DFT results

r²SCAN predicts that Y3Sc4N7 [C2/m, monoclinic] has a lattice constant a of 14.48 Å, a lattice constant b of 3.303 Å, a lattice constant c of 8.119 Å, a density of 5.027 g/cm³, a mean distance to the nearest neighbour of 2.295 Å and a β of the conventional cell of 112.1 °.
PBEsol gives WTiO4 [Imm2] (+1.2% biaxial strain in the (001) plane) a lattice constant a of 4.045 Å, a lattice constant b of 6.624 Å, a lattice constant c of 7.182 Å, a density of 5.104 g/cm³, a mean distance to the nearest neighbour of 1.870 Å and a shortest distance from W to its first shell of neighbours of 1.831 Å.
PBE gives MoWO5 [I4mm] (at 5 GPa) a lattice constant a of 5.250 Å, a lattice constant c of 8.794 Å, a density of 4.930 g/cm³, a mean distance to the nearest neighbour of 1.864 Å, a shortest distance from O to its first shell of neighbours of 1.825 Å and a longest distance from O to its first shell of neighbours of 1.896 Å.
As measured, CsCu2Br3 (Cmcm) has a = 9.871, b = 12.348, c = 5.813 Å (diffraction, on the paper's own axes). r²SCAN predicts that CsCu2Br3 [Cmcm, orthorhombic] has a lattice constant a of 9.674 Å, a lattice constant b of 12.63 Å, a lattice constant c of 5.771 Å, a density of 4.708 g/cm³ and a mean distance to the nearest neighbour of 2.670 Å.
PBE+U predicts that KLuCo2F8 [I422] has a lattice constant a of 5.742 Å and a lattice constant c of 10.32 Å.
PBE gives Mn3Fe2RuAs3 [Amm2, orthorhombic] a lattice constant a of 3.462 Å, a lattice constant b of 11.02 Å, a lattice constant c of 6.468 Å, a density of 8.109 g/cm³, a mean distance to the nearest neighbour of 2.441 Å and a shortest distance from Mn to its first shell of neighbours of 2.508 Å.
PBEsol gives BiRuAl2O6 [R3] (at 5 GPa) a lattice constant a of 5.158 Å, a lattice constant c of 13.24 Å, a density of 7.512 g/cm³, a mean distance to the nearest neighbour of 1.924 Å and a mean distance from the Al site to its 6 nearest neighbours of 1.922 Å.
PBE gives Hf2ZrTiO8 [P2, monoclinic] (-0.8% uniaxial strain along [001]) a lattice constant a of 5.595 Å, a lattice constant b of 5.613 Å, a lattice constant c of 5.874 Å, a density of 6.344 g/cm³, a mean distance to the nearest neighbour of 2.019 Å and a shortest distance from O to its first shell of neighbours of 1.974 Å.
r²SCAN predicts that Hf3Ti5Si8 [Pmm2] has a lattice constant a of 3.655 Å, a lattice constant b of 7.502 Å, a lattice constant c of 9.244 Å, a density of 6.548 g/cm³, a mean distance to the nearest neighbour of 2.607 Å and a shortest distance from Hf to its first shell of neighbours of 2.719 Å.
PBE+D3(BJ) gives InGaSeTe [Cm] (+0.75% biaxial strain in the (100) plane) a lattice constant a of 16.69 Å, a lattice constant b of 4.087 Å, a lattice constant c of 7.015 Å, a density of 5.464 g/cm³, a mean distance to the nearest neighbour of 2.624 Å and a shortest distance from Se to its first shell of neighbours of 2.526 Å.
PBEsol gives WMo2N3 [P-3m1, trigonal] a lattice constant a of 2.833 Å, a lattice constant c of 17.03 Å, a density of 11.72 g/cm³ and a mean distance to the nearest neighbour of 2.160 Å.
PBEsol predicts that InGa2N3 [I-4m2, tetragonal] (-1% biaxial strain in the (001) plane) has a lattice constant a of 3.250 Å, a lattice constant c of 14.23 Å, a density of 6.546 g/cm³, a mean distance to the nearest neighbour of 1.984 Å, a shortest distance from N to its first shell of neighbours of 1.953 Å and a longest distance from N to its first shell of neighbours of 2.129 Å.
PBE+D3(BJ) predicts that FeB3N4 [P-6m2, hexagonal] (at 1.5 GPa) has a lattice constant a of 2.686 Å, a lattice constant c of 12.46 Å, a density of 3.076 g/cm³, a mean distance to the nearest neighbour of 1.551 Å, a shortest distance from Fe to its first shell of neighbours of 1.551 Å and a longest distance from Fe to its first shell of neighbours of 1.551 Å.
PBEsol gives InPtZn [Imma] (-1.2% uniaxial strain along [001]) a lattice constant a of 5.229 Å, a lattice constant b of 5.471 Å, a lattice constant c of 7.062 Å, a density of 12.34 g/cm³, a mean distance to the nearest neighbour of 2.705 Å and a shortest distance from Pt to its first shell of neighbours of 2.588 Å.
PBE+D3(BJ) gives BiSb3Se3Te3 [R3m, rhombohedral] (+1.6% biaxial strain in the (001) plane) a lattice constant a of 4.248 Å, a lattice constant c of 56.86 Å, a density of 6.698 g/cm³, a mean distance to the nearest neighbour of 2.965 Å, a shortest distance from Sb to its first shell of neighbours of 2.858 Å and a longest distance from Sb to its first shell of neighbours of 3.182 Å.
PBE predicts that TlIn [R-3m, rhombohedral] has a lattice constant a of 3.454 Å, a lattice constant c of 16.78 Å, a density of 9.173 g/cm³ and a mean distance to the nearest neighbour of 3.435 Å.
PBEsol predicts that V2WNb2C5 [R-3m] (-2% biaxial strain in the (0001) plane) has a lattice constant a of 2.989 Å, a lattice constant c of 37.82 Å, a density of 9.048 g/cm³, a mean distance to the nearest neighbour of 2.116 Å, a shortest distance from C to its first shell of neighbours of 2.064 Å and a longest distance from C to its first shell of neighbours of 2.204 Å.
PBEsol gives MoV3Se8 [C2/m, monoclinic] (-1.6% biaxial strain in the (001) plane) a lattice constant a of 10.67 Å, a lattice constant b of 6.469 Å, a lattice constant c of 6.270 Å, a density of 6.760 g/cm³, a mean distance to the nearest neighbour of 2.446 Å and a shortest distance from Se to its first shell of neighbours of 2.434 Å.
PBEsol gives Mn3Fe3Ga2 [C2/m, monoclinic] (+2.4% biaxial strain in the (010) plane) a lattice constant a of 8.047 Å, a lattice constant b of 3.483 Å, a lattice constant c of 7.560 Å, a density of 8.396 g/cm³, a mean distance to the nearest neighbour of 2.469 Å and a shortest distance from Fe to its first shell of neighbours of 2.470 Å.
PBE gives Cs2MnNiI6 [P-3m1, trigonal] a lattice constant a of 8.280 Å, a lattice constant c of 6.879 Å, a density of 4.638 g/cm³ and a mean distance to the nearest neighbour of 3.072 Å.
PBE gives GeSi3C3Sn [P3m1, trigonal] (-1.6% uniaxial strain along [11-20]) a lattice constant a of 3.400 Å, a lattice constant c of 11.44 Å, a density of 4.566 g/cm³, a mean distance to the nearest neighbour of 1.966 Å, a shortest distance from Sn to its first shell of neighbours of 2.124 Å and a longest distance from Sn to its first shell of neighbours of 2.129 Å.
PBE+U gives SrCr2B2O7 [C2, monoclinic] a lattice constant a of 8.638 Å, a lattice constant b of 4.953 Å, a lattice constant c of 9.387 Å and a β of the conventional cell of 116.3 °.
Experimentally, W0.50Ta0.50Se2 (alloy, CdCl2 type, R-3m) has a density of 8.999 g/cm³ (powder, X-ray density). PBE+D3(BJ) predicts that TaWSe4 [P-6m2, hexagonal] has a lattice constant a of 3.353 Å, a lattice constant c of 12.70 Å, a density of 9.143 g/cm³ and a mean distance to the nearest neighbour of 2.565 Å.
PBE predicts that TaNbMo2P4 [Imm2, orthorhombic] (-0.8% biaxial strain in the (100) plane) has a lattice constant a of 3.304 Å, a lattice constant b of 12.97 Å, a lattice constant c of 5.635 Å, a density of 8.111 g/cm³, a mean distance to the nearest neighbour of 2.473 Å and a shortest distance from Mo to its first shell of neighbours of 2.457 Å.
PBE predicts that MgZn5O6 [Cm] (-2.25% biaxial strain in the (001) plane) has a lattice constant a of 11.72 Å, a lattice constant b of 3.220 Å, a lattice constant c of 7.934 Å, a density of 5.111 g/cm³, a mean distance to the nearest neighbour of 1.984 Å and a shortest distance from O to its first shell of neighbours of 1.966 Å.
PBEsol gives Hf2W [Cmmm, orthorhombic] a lattice constant a of 3.305 Å, a lattice constant b of 14.43 Å, a lattice constant c of 4.803 Å, a density of 15.69 g/cm³ and a mean distance to the nearest neighbour of 2.812 Å.
In experiments on unstrained MoTe2 (2H hexagonal, P63/mmc), a = 3.519, c = 13.963 Å (powder, 300 K, X-ray pair distribution function refinement). In experiments on unstrained MoTe2 (P63/mmc), the density is 7.7 g/cm³. rev-vdW-DF2 predicts that 2H-MoTe2 [P63/mmc] (-1% biaxial strain in the (0001) plane) has a lattice constant a of 3.499 Å, a lattice constant c of 14.14 Å, a density of 7.782 g/cm³, a mean distance to the nearest neighbour of 2.725 Å, a shortest distance from Te to its first shell of neighbours of 2.725 Å and a longest distance from Te to its first shell of neighbours of 2.725 Å.
LDA gives PrFe2GaSb [I4mm, tetragonal] (remark: doubtful) a lattice constant a of 4.147 Å, a lattice constant c of 10.24 Å, a density of 8.373 g/cm³ and a mean distance to the nearest neighbour of 2.510 Å.
PBEsol gives CoNi2Si6 [I4/mmm, tetragonal] a lattice constant a of 3.790 Å, a lattice constant c of 16.08 Å, a density of 4.960 g/cm³ and a mean distance to the nearest neighbour of 2.308 Å.
PBEsol gives TaNb3P4 [C2] a lattice constant a of 4.692 Å, a lattice constant b of 11.28 Å, a lattice constant c of 4.692 Å, a density of 7.807 g/cm³, a mean distance to the nearest neighbour of 2.514 Å and a β of the conventional cell of 90.09 °.
PBE predicts that Ti6Ni7Al16 [Fm-3m, cubic] has a lattice constant a of 11.81 Å.
PBE predicts that Mn4ZnO8 [C2/m, monoclinic] has a lattice constant a of 10.00 Å, a lattice constant b of 5.854 Å, a lattice constant c of 6.042 Å, a density of 4.648 g/cm³, a mean distance to the nearest neighbour of 1.945 Å and a β of the conventional cell of 123.4 °.